r2SCAN+rVV10 predicts that Co3 Mn4 Pd1 (space group #229) has a net magnetic moment μ of 2.16 μB/atom.
LAK gives In1 Mn1 (space group #191) a net magnetic moment μ of 1.83 μB/atom.
DFT-PBEsol predicts that FePb2 (space group I4/mcm) has a net magnetic moment μ of 0.79 μB/atom.
DFT-PBEsol predicts that Ba3Mn2O5 (space group Immm) (remark: not the ground state) has a net magnetic moment μ of 0.66 μB/atom.
DFT-PBEsol predicts that Ru4 V1 Zr3 (space group #229) has a net magnetic moment μ of 0.07 μB/atom.
DFT-r2SCAN predicts that Ba1 Fe1 O5 Sr2 (space group #71) has a net magnetic moment μ of 0.44 μB/atom.
MS1 predicts that Cl2 Mn1 O2 Sr2 (space group #139) (uniaxial strain ε = +0.8% along [001]) has a net magnetic moment μ of 0.71 μB/atom.
DFT-PBEsol predicts that full-Heusler MnCo2Ge (5 GPa) has a net magnetic moment μ of 1.25 μB/atom. Measurements on MnCo2Ge (Fm-3m) at ambient pressure find a saturation moment per atom of 1.245 μB (5 K, SQUID magnetometry).
mBEEF predicts that Br5 Mo1 Na2 O1 (space group #107) (remark: not the ground state; doubtful: it relaxed to a cell whose proportions differ from the given one's by over 8%) has a net magnetic moment μ of 0.11 μB/atom.
DFT-HSE06 predicts that Mg3NiO4 (space group Pm-3m) (+1.5% uniaxial strain along [110]) has a net magnetic moment μ of 0.00 μB/atom.
DFT-PBEsol predicts that Co2 Ni1 Pt3 Sc6 (space group #107) has a net magnetic moment μ of 0.08 μB/atom.
LDA (VWN) predicts that Al1 Ru1 Ti1 (space group #107) has a net magnetic moment μ of 0.00 μB/atom.